According to r²SCAN+rVV10, U2Tc in Cmmm has a theoretical band gap of 0.00 eV.
According to HSE06, TeSeO4 in Ima2 has a theoretical band gap of 4.19 eV.
At the HSE06 level, PbSb2O6-type calcium metaantimonate in P3̄1m, trigonal shows a theoretical band gap of 4.88 eV. In experiments on it, the band gap is 3.6 eV (layered structure).
At the r2SCAN level, ThCu₂ in P6/mmm, hexagonal shows a theoretical band gap of 0.00 eV.
According to r²SCAN+D4, AlHS in Pnnm, orthorhombic has a theoretical band gap of 3.86 eV.
According to r2SCAN, PbTa₃S₆ in P6₃/mcm, hexagonal has a theoretical band gap of 0.00 eV. As measured, it has a band gap of 0 eV (a metal, no gap).
According to GW (G0W0@r²SCAN), ZrSn₂O₆ in P3̄1m, trigonal (start: r²SCAN) has a theoretical band gap of 5.51 eV.
According to r2SCAN, KNi4Sb2 in R-3m has a theoretical band gap of 0.00 eV.
At the r²SCAN+rVV10 level, Ca₃ZnO in Imma, orthorhombic shows a theoretical band gap of 0.00 eV.
According to r²SCAN+rVV10, LiBaYTe₃ in Cmcm, orthorhombic has a theoretical band gap of 1.23 eV.
At the HSE06 level, MgCdTe₂ in R3m, rhombohedral shows a theoretical band gap of 2.15 eV.
At the HSE06 level, CdInSbTe in Pmn2₁, orthorhombic shows a theoretical band gap of 0.78 eV.
At the HSE06 level, MgHg₄Te₅ in P3m1, trigonal shows a theoretical band gap of 0.29 eV.
At the HSE06 level, pyrochlore samarium dititanate (remark: 4f levels left out) shows a theoretical band gap of 4.51 eV. Experimentally, Sm2Ti2O7 (Fd-3m) has an optical gap of 3.8 eV (pyrochlore, powder, 298 K, direct, UV-visible absorption Tauc plot).
According to r2SCAN, Y2MgRh2 in P4/mbm has a theoretical band gap of 0.00 eV.
According to r²SCANh, Ga₁₆Al₁₆As₃₁P in Fmm2, orthorhombic has a theoretical band gap of 1.98 eV.
At the HSE06 level, SrVTeO₆ in P3̄1c, trigonal shows a theoretical band gap of 3.05 eV.
According to HSE06, Ag₂BiGa₂Al₇S₁₆ in C2, monoclinic has a theoretical band gap of 1.91 eV.
At the HSE06 level, NaTl₃S₂ in Pmc2₁, orthorhombic shows a theoretical band gap of 1.06 eV.
According to HSE06, Bi₂Mg₄O₉ in P3̄c1, trigonal has a theoretical band gap of 2.84 eV.
At the HSE06+D3 level, SrCuScTe₃ in Cmcm, orthorhombic shows a theoretical band gap of 0.76 eV.
At the r2SCAN level, CuBeGaTe₃ in Cm, monoclinic shows a theoretical band gap of 0.62 eV.
According to HSE06, YF3 in P-3c1 has a theoretical band gap of 10.02 eV.
According to GW (G0W0@r²SCAN), GeSiO4 in P3121 (start: r²SCAN) has a theoretical band gap of 8.21 eV.